DFT results

MACE-MPA-0 (machine-learned potential) run on Ta1 W5 [No. 65] (remark: without LO-TO splitting) finished: highest zone-center phonon frequency = 199 cm⁻¹
GGA-PBEsol run on δ′-NbN [P63/mmc], started as NiAs type finished: volume = 11 Å³ per atom [experiment: volume 10.55 Å³/atom (diffraction)]
SCAN run on ordered Ge0.5Si0.5O2 [No. 65], -1% biaxial strain in the (001) plane finished: calculated band gap = 3.7 eV
HSE06@PBE run on HfO2 [P42/nmc], -3.6% biaxial strain in the (001) plane, other dimensions held finished: calculated band gap = 6.3 eV [experiment: unstrained HfO2 (phase not stated): band gap 5.8 eV (approximate value)]
GGA-PBEsol run on Co3 Fe2 Pt2 [No. 139] finished: density of states within about 0.2 eV of the Fermi level = 1.058 states/eV per atom, spin polarisation near the Fermi level = -67.85 %, largest spin moment on one atom = 2.790 μB
r2SCAN meta-GGA run on Bi1 Li2 Nb1 O6 [No. 148], +4.5% biaxial strain in the (0001) plane finished: calculated smallest direct gap = 1.319 eV
PBE0@PBE run on lithium hexafluoroarsenate(V) (LiAsF6) [No. 148], -3% uniaxial strain along [11-20], other dimensions held finished: calculated smallest direct gap = 8.419 eV
r2SCAN+D4 run on Ga1 In1 S1 Se1, 2D slab, +3% biaxial strain in its plane finished: energy relative to the unstrained cell = 13.45 meV/atom, mean in-plane stress, positive in tension = 2.273 N/m
GGA-PBE run on Hf1 O6 Pb1 Sr2 [No. 25] (remark: doubtful: it includes the strain energy of another functional's geometry) finished: formation energy = -2.5 eV per atom
GGA-PBE run on Hf1 O6 Zr2 [No. 164], on the lattice of Zr2TiO6 finished: mean electron effective mass = 0.84 electron masses
MACE-MPA-0 (machine-learned potential) run on Cd1 Mg1 Se4 Zn2 [No. 156] finished: elastic constant C44 = 15.64 GPa
WC run on Ge1 Si1 Ta1 Ti1 [No. 47], -1% biaxial strain in the (010) plane finished: volume = 15 Å³ per atom
MS2 run on CuSn2ZnO4 [P4mm], at 1 GPa finished: density of states within about 0.2 eV of the Fermi level = 0.205 states/eV per atom
GW (G0W0@PBE) run on vacancy-ordered double perovskite Cs2TeCl6 [Fm-3m], at 1 GPa finished: calculated band gap = 4.0 eV [experiment: Cs2TeCl6 (Fm-3m) at ambient pressure: optical gap 2.51 eV (powder, optical absorption edge)]
GGA-PBEsol run on N1 Zr2 [No. 136], -4.5% biaxial strain in the (001) plane finished: strain normal to the (001) plane = 3.156 %
GGA-PBEsol run on Cd1 Cu2 O4 W1 [No. 107] finished: volume = 16 Å³ per atom
GGA-PBEsol run on ordered Hf0.5Zr0.5O2 [No. 7] finished: hole mass (harmonic mean over directions) = 1.805 m_e
HSE06 hybrid DFT run on Cd1 Cu2 O4 Sn1 [No. 164], at 5 GPa finished: calculated band gap = 0.0 eV
optB88-vdW run on S1 Se1 Sn1 [No. 160] finished: formation energy = -0.1 eV per atom
HSE06 hybrid DFT run on ordered Sn0.5Si0.5C [No. 156], P3m1 order with 25% unlike pairs finished: calculated band gap = 1.9 eV
GGA-PBE run on YAl2 [Fd-3m], +0.5% biaxial strain in the (001) plane (remark: without LO-TO splitting) finished: highest zone-center phonon frequency = 377 cm⁻¹
PBEsol+U run on Na2 Ni1 O4 Ti1 [No. 10], +1.5% biaxial strain in the (100) plane, other dimensions held finished: net magnetic moment = 0.2 μB per atom
PBE+D3 run on ordered Sn0.5Ge0.5 [No. 160], +1.6% biaxial strain in the (0001) plane finished: density of states within about 0.2 eV of the Fermi level = 0.117 states/eV per atom, energy relative to the unstrained cell = 4.226 meV/atom, mean in-plane stress, positive in tension = 1.394 GPa
PET-MAD-S 1.6 (machine-learned potential) run on KCu2TaSe4 [Ama2], +2% biaxial strain in the (010) plane finished: volume = 27 Å³ per atom [experiment: unstrained KCu2TaSe4 (Ama2): volume 25.52 Å³/atom (diffraction)]
r2SCAN meta-GGA run on alpha-disodium molybdate, -1% uniaxial strain along [001] finished: volume = 13 Å³ per atom [experiment: unstrained Na2MoO4 (Fd-3m): volume 13.50 Å³/atom (298 K, diffraction)]
PET-OMat-S (machine-learned potential) run on MnCo2Pt [Pmm2] finished: lowest optical phonon at the zone centre (negative if imaginary) = 111.5 cm⁻¹
AM05 run on Cd1 K1 Sb1 [No. 129], +1.5% uniaxial strain along [110] finished: volume = 32 Å³ per atom
PBE+D4 run on ordered InSe0.5S0.5, 2D slab, +0.5% biaxial strain in its plane finished: calculated smallest direct gap = 1.745 eV
r2SCAN meta-GGA run on B6 Sb1 [No. 166] finished: volume = 10 Å³ per atom
GGA-PBEsol run on C2 Si1 Zr1 [No. 160], +2.4% biaxial strain in the (0001) plane finished: strain normal to the (0001) plane = -1.313 %
GGA-PBE run on Al2 La1 O6 Y1 [No. 123], +3% biaxial strain in the (001) plane, other dimensions held finished: mean distance to the nearest neighbour = 2.071 Å, shortest distance from O to its first shell of neighbours = 1.882 Å, longest distance from O to its first shell of neighbours = 1.943 Å
GGA-PBEsol run on Al1 Bi2 Fe1 O6 [No. 146], +1.12% shear strain between [0001] and [11-20] finished: net magnetic moment = 0.5 μB per atom